Computed values

Task: estimate the DFT-PBEsol result for NaNi₂Ga [No. 194].
Answer: cell volume per atom 18.1 A^3/atom

Task: estimate the DFT-PBEsol result for WSTe [No. 216].
Answer: cell volume per atom 21.8 A^3/atom

Q: What does r²SCAN+rVV10 give for CuAu-ordered Ga₂PAs [No. 115] (-2% biaxial strain in the (001) plane)?
A: The cell volume per atom is 20.8 A^3/atom.

Q: What does PET-OMat-S+D3(BJ) (machine-learned potential) give for YCuTe₂ [No. 164]?
A: The cell volume per atom is 24.7 A^3/atom.

Q: What does PET-MAD-S 1.6 (machine-learned potential) give for Pt2BiN3 [P21]?
A: The cell volume per atom is 15.6 A^3/atom.

Task: estimate the HSE06+D3(BJ) result for C₅H₅Cl₃Ti [No. 11] (at 0.5 GPa).
Answer: cell volume per atom 13.4 A^3/atom
Measurements on C5H5Cl3Ti (P21/m) at ambient pressure find a volume of 14.71 Å³/atom (296 K, diffraction).

Q: What does SevenNet-0 (machine-learned potential) give for scheelite-type yttrium orthovanadate [No. 88]?
A: The cell volume per atom is 12.2 A^3/atom.
Experiment gives YVO4 (I41/amd) a volume of 13.28 Å³/atom (diffraction).

Task: estimate the DFT-PBEsol result for CrPd6Zn [P4/mmm] (spins parallel).
Answer: cell volume per atom 14.1 A^3/atom

Task: estimate the DFT-PBEsol result for Ti₂Ir₂Co₂MgGa [No. 115].
Answer: cell volume per atom 13.4 A^3/atom

Task: estimate the DFT-PBE result for LuNiP2 [Cmmm].
Answer: cell volume per atom 15.2 A^3/atom

Q: What does PET-MAD-S 1.6 (machine-learned potential) give for Sc₄InGaC₂ [No. 166]?
A: The cell volume per atom is 17.8 A^3/atom.

Q: What does WC give for SrMg₂Te₃ [No. 164]?
A: The cell volume per atom is 29.1 A^3/atom.

Q: What does optB88-vdW+U give for C₇H₄NiO₂S₇ [No. 15] (at 4 GPa)?
A: The cell volume per atom is 12.7 A^3/atom.
In the lab, C7H4NiO2S7 (C2/c) at ambient pressure shows a volume of 15.38 Å³/atom (diffraction).

Task: estimate the HSEsol result for MnFe₄Pt₃ [No. 25] (remark: not the ground state; doubtful: this method may have relaxed the cell to another structure than the given one).
Answer: cell volume per atom 13.8 A^3/atom

Task: estimate the PET-OMAD-S (machine-learned potential) result for LaYSbP [No. 160].
Answer: cell volume per atom 27.6 A^3/atom

Q: What does CHGNet 0.3.0 (machine-learned potential) give for ScV₂ [No. 191] (+2% biaxial strain in the (0001) plane)?
A: The cell volume per atom is 17.4 A^3/atom.